DFT results

Q: What does PBE+D3(BJ) give for K3Cl2Br (P-3m1) (+2% biaxial strain in the (0001) plane) (remark: without LO-TO splitting)?
A: The highest zone-center phonon is 138 cm⁻¹.

Task: estimate the LDA result for B2 ZrRu ((001) in-plane biaxial strain of +2.4%) (remark: without LO-TO splitting).
Answer: highest zone-center phonon 179 cm⁻¹

Q: What does PBEsol give for wurtzite AlN (P63mc) (+3% uniaxial strain along [11-20]) (remark: without LO-TO splitting)?
A: The highest zone-center phonon is 707 cm⁻¹.
In experiments on AlN (F-43m), the highest zone-centre phonon is 646 cm⁻¹ (film, infrared spectroscopic ellipsometry).

Q: What does PET-OMat-S (machine-learned potential) give for Zr4TiN5 (R-3m) (remark: without LO-TO splitting)?
A: The highest zone-center phonon is 523 cm⁻¹.